Calculated properties

compound  space group  case  method  result  experiment
ordered Zr0.5Ti0.5O2  Cmmm, #65  -  DFT (LDA)  mean atomic volume 11 Å³/atom  -
TiIrCo2Si4  Pm, #6  -  SevenNet-l3i5 (machine-learned potential)  bulk modulus 125 GPa  -
CsKO  F-43m  -  DFT-r2SCAN  electron band mass 0.38 m_e  -
LaYO3  P3m1  on the lattice of LaScO3  DFT-PBEsol  electron band mass 1.03 m_e  -
HfZrN2  P4/mmm  -  DFT-PBEsol  bulk modulus 277 GPa  -
Cd2ZnCl6  -  2D sheet, +3.6% biaxial strain in its plane  r2SCAN+D3(BJ)  EA 3.4 eV  -
MgTiO3  P4mm, #99  at 10 GPa  DFT (LDA)  mean atomic volume 11 Å³/atom  MgTiO3 (R-3) at ambient pressure: volume 10.25 Å³/atom (diffraction)
Mn3FeGe2O8  Imma, #74  -  DFT-r2SCAN  largest atomic spin magnetic moment 4.540 Bohr magnetons  -
In3Ga3NAs5  Pm, #6  +0.8% uniaxial strain along [001]  DFT-PBEsol  maximum first-shell bond length around nitrogen 2.304 angstrom; average transverse strain -0.199 %  -
PbSiC2  P3m1, #156  -  DFT-HSE06  calculated smallest valence-to-conduction band gap at the same k-point 1.195 eV  -
Fe2Co2N  P4/mmm  at 5 GPa  vdW-DF-C09  mean density of states in a window of roughly ±0.2 eV centred on EF 0.942 states/eV per atom; spin polarisation near the Fermi level -31.53 %; largest atomic spin magnetic moment 2.256 Bohr magnetons  -
ordered Mg2Hf0.5Ti0.5Se4  P222_1, #17  -  MACE-MPA-0+D3(BJ) (machine-learned potential)  bulk modulus 56 GPa  -
Cu2ClBr  P3m1  -  DFT (LDA)  calculated smallest valence-to-conduction band gap at the same k-point 0.266 eV  -
NiAg  R-3m, #166  -  DFT-r2SCAN  mean atomic volume 14 Å³/atom  -
ScReC2  P6_3/mmc, #194  -  DFT-PBEsol  E_form -0.4 eV atom⁻¹  -
WPI  P-6m2, #187  on the lattice of WAsI  rev-vdW-DF2  mean density of states in a window of roughly ±0.2 eV centred on EF 0.828 states/eV per atom  -
SiC  R-3m, #166  -  DFT-r2SCAN  mean atomic volume 11 Å³/atom  SiC (R3m): volume 10.36 Å³/atom (diffraction)
SiSn  Cm  -1% uniaxial strain along [010]  DFT-PBEsol  cell length a 14.00 angstrom; cell length b 4.153 angstrom; c lattice constant 6.024 angstrom; crystallographic density Dx 4.608 g/cm3; mean NN distance 2.480 angstrom; minimum first-shell coordination distance d_min of Si 2.347 angstrom  -
cuprite Cu2O  -  -1.5% uniaxial strain along [111]  LDA (VWN)  calculated band gap 0.6 eV  unstrained Cu2O (cuprite, Pn-3m): band gap 2.1 eV
PbB2SiO6  R-3  -  MACE-MPA-0 (machine-learned potential)  E_form -2.4 eV atom⁻¹  -
B2 AuMg  -  +2.4% uniaxial strain along [001]  EAM (force field)  ΔE vs. the undeformed cell -0.943 meV atom⁻¹; stress along the uniaxial loading direction (positive for tension) -0.691 GPa  -
LaAgOSe  I4_1md, #109  at 2 GPa  DFT-PBEsol  cell length a 4.675 angstrom; c lattice constant 13.95 angstrom; crystallographic density Dx 7.444 g/cm3; mean NN distance 2.351 angstrom; minimum first-shell coordination distance d_min of La 2.279 angstrom; maximum first-shell bond length around lanthanum 2.279 angstrom  -
ordered SnHf0.5Ti0.5O3  Amm2, #38  -2.4% uniaxial strain along [001]  DFT-PBEsol  cell length a 7.864 angstrom; cell length b 5.766 angstrom; c lattice constant 5.785 angstrom; crystallographic density Dx 7.088 g/cm3; mean NN distance 1.969 angstrom; minimum first-shell coordination distance d_min of O 1.832 angstrom  -
ordered In0.5Ga0.5N  P-4m2, #115  +1% uniaxial strain along [110]  DFT-PBEsol  mean atomic volume 13 Å³/atom  -